DFT results

Compound & Symmetry & Functional & Result & experiment \\
\hline
ZrMnFePt$_{5}$ & P4/mmm & DFT (r2SCAN) & E$_{form}$ -0.8 eV per atom & - \\
Mn$_{3}$PtB$_{2}$ & Amm2 & DFT (r2SCAN) & crystal density 9.36 g/cm³; energy above the lowest-energy combination of other phases 583 meV atom⁻¹; cohesive energy E$_{c}$ 4.61 eV per atom; total DOS at the Fermi energy 0.52 per eV per atom & - \\
NdRu2B2 & Fddd & DFT (PBE) & atomic volume 15 A^3/atom & - \\
Rh$_{2}$TeS$_{2}$ & Pbcn & hybrid DFT (HSE06) & calculated energy gap 0.2 eV & - \\
TiSi$_{2}$S$_{4}$Br$_{3}$ & Imma & r²SCAN+rVV10 & atomic volume 27 A^3/atom & - \\
tetragonal spinel CoV$_{2}$O$_{4}$ & - & r²SCAN+U & largest atomic magnetic moment 2.47 μB; magnetic polarization J 0.16 T; energy gain of the FM state over the most stable alternative spin configuration -55 meV per magnetic atom & CoV2O4 (cubic spinel, Fd-3m): ordered moment = 2.89 μB (for Co, 5 K, neutron powder diffraction); CoV2O4 (spinel, Fd-3m): saturation moment per atom = 0.19 μB (4.2 K) \\
Be$_{2}$NF & I$\bar{4}$2d & DFT (r2SCAN) & magnetic moment per atom 0.0 Bohr magnetons per atom & - \\
Sc$_{2}$O$_{2}$S & P$\bar{3}$m1 & DFT (r2SCAN) & magnetic moment per atom 0.0 Bohr magnetons per atom & - \\